Calculated properties

AuTlI4 in P21/c, sheet, 1 layer / rev-vdW-DF2 / ionisation energy 6.13 eV
monoclinic InSbSeTe2 in Cm, neutral missing Sb atom (v_Sb) (site 1 of 2), supercell size: 30 atoms / PBE+D3(BJ) (remark: doubtful) / total magnetization of the cell 0.318 μ_B / highest spin moment of any atom 0.044 μ_B
trigonal Sn2GeSe6 in P-31m, 2D sheet, 1L / PBEsol+D3(BJ) / ionisation energy 5.75 eV
Au in Fm-3m, (001) surface, 8.2 Å film / optB88-vdW / calculated E_gap 0.00 eV; vs observed: bulk Au (Fm-3m): band gap = 0 eV (a metal, no gap)
monoclinic PtCu2 in C2/m, (1 0 0)-oriented surface, d_slab = 11.9 Å / PBEsol / WF 4.93 eV
cubic Hf3ZrN4 in Pm-3m, C substitutional on N (C_N) (next to 6 Hf), sublattice concentration 1/16 / PBEsol / substitution energy 1.37 eV
L10 NiFe in P4/mmm, (110) surface, 7.0 Å film / PBEsol / surface energy γ 2.81 J m-2
rhombohedral KNbO3 in R3m / HSE06 / calculated E_gap 3.79 eV
NbWS4 in Cm / PBE / density of states within about 0.2 eV of the Fermi energy 0.454 states/eV per atom
Ta3N5 in Cmcm, (001) surface, 5.1 Å film / LDA / ionisation energy 5.27 eV; vs observed: Ta3N5 (orthorhombic, Cmcm): ionisation energy = 6.2 eV (nanostructure, UPS)
tetragonal Zr2N in P42/mnm, (0 0 1)-oriented surface, d_slab = 8.2 Å / r²SCAN / WF 3.01 eV
InGaAs2 in P3m1, (11-20) surface, 6.2 Å film / PBE / electron affinity 4.37 eV
rhombohedral NaBiS2 in R-3m, (11-20)-oriented surface, d_slab = 6.0 Å / LDA / surface energy γ 0.82 J m-2
wurtzite AlP in P63mc, neutral Al-on-P antisite, 36-atom cell / r²SCAN / total magnetization of the cell 1.996 μ_B / highest spin moment of any atom 0.184 μ_B
WC-type TaC, (11-20)-oriented surface, d_slab = 7.6 Å / PBEsol / WF 3.76 eV; vs observed: TaC (Fm-3m): work function = 3.93 eV (298 K)
tetragonal LaYGa2O6 in I-42m / PBEsol / average volume per atom 11.3 Å3/atom
trigonal Ti4Al2CN in P-3m1, (10-10)-oriented surface, d_slab = 13.0 Å / PBEsol / surface energy γ 2.82 J m-2
Mn3Ge in P63/mmc, (0001) surface, 4.2 Å film / PBE / surface energy γ 1.85 J m-2
rhombohedral Y2InGaO6 in R3 / PBEsol / mean electronic dielectric constant ε∞ 4.489 / n_avg (long-wavelength limit, mean over directions) 2.119 / double refraction (ne − no) -0.072
trigonal MgCdZn2S4 in P3m1, (11-20)-oriented surface, d_slab = 9.8 Å / PBEsol / average distance from each atom to its closest neighbor 2.328 Å / film thickness t from the outermost nuclear positions 8.445 Å / min. internuclear distance 2.236 Å
MoSi2-type Zr2Pd / PBEsol / average volume per atom 19.4 Å3/atom; vs observed: volume = 19.87 Å³/atom (diffraction)
CoNiCu in P3m1 / SevenNet-0 (machine-learned potential) / polycrystalline shear modulus in the Voigt-Reuss-Hill approximation 49.71 GPa / E_Hill 135.8 GPa / c11 268.8 GPa / c12 146.5 GPa / c13 106.8 GPa / c33 270.9 GPa
orthorhombic Sc3BiO4Se2 in Amm2 / PBE / electron effective mass 0.77 m_e
AlBPN in Pmc21 / PBEsol / average volume per atom 11.5 Å3/atom